Calculated properties

formula	space group	measured	method	remark	formation energy [eV atom⁻¹]
orthorhombic Al₃GaP₂As₂	Fmm2	-	GGA-PBEsol	-	-0.5
rhombohedral CoAsO₃	R3c	-	GGA-PBE	doubtful: it includes the strain energy of another functional's geometry	-0.9
tetragonal CoPdSi₂	P4mm	-	GGA-PBEsol	-	-0.5
rhombohedral GaInNSb	R3m	-	rev-vdW-DF2	-	-0.1
Ti2TaRh6Pt3	Pmm2	-	r²SCAN	-	-0.8
tetragonal SbVO₄	I4₁md	-	PBE+U	-	-2.2
trigonal InAl₅N₅As	P3m1	-	rVV10	-	-0.9
Ba2Zr2Co3O8	I4/mmm	-	GGA-PBEsol	-	-1.9
monoclinic ZrTa₃Si₄	Pm	-	GGA-PBE	-	-0.5
orthorhombic Au₄PbSiP₄	Amm2	-	GGA-PBE	doubtful: it includes the strain energy of another functional's geometry	0.0
BaMgZrTiO6	F-43m	-	GGA-PBEsol	-	-2.9
cubic Hg₃Sb₂	Pn3̄m	-	DFT-LDA	-	0.2
cubic BAl₃N₄	P4̄3m	-	LAK	-	-1.3
orthorhombic Ca₂BiTaO₆	Pmm2	-	GGA-PBEsol	-	-2.5
LiNi	Pm-3m	-	GGA-PBE	-	0.2
KBiS2	R-3m	-	DFT-LDA	doubtful: it includes the strain energy of another functional's geometry	-0.9
orthorhombic TiSn₃O₈	Pmmm	-	MACE-MPA-0 (machine-learned potential)	-	-1.9
rhombohedral Li₂BiAsO₆	R3	-	MACE-MPA-0 (machine-learned potential)	-	-1.5
GeHf5N8	Pm	-	DFT-LDA	-	-1.5
Na3As-type Na₃Sb	-	formation enthalpy -200 kJ/mol (298 K, thermochemical tables)	GGA-PBE	-	-0.4
tetragonal LaYV₂O₈	I4̄m2	-	GGA-PBEsol	-	-3.1
HfTiSi2O8	I-4m2	-	SevenNet-l3i5 (machine-learned potential)	-	-3.0
tetragonal Hf₂ZrTiS₈	P4̄2m	-	SevenNet-l3i5 (machine-learned potential)	-	-1.3
hexagonal ZnSnS₂	P6̄m2	-	DFT-LDA	-	-0.5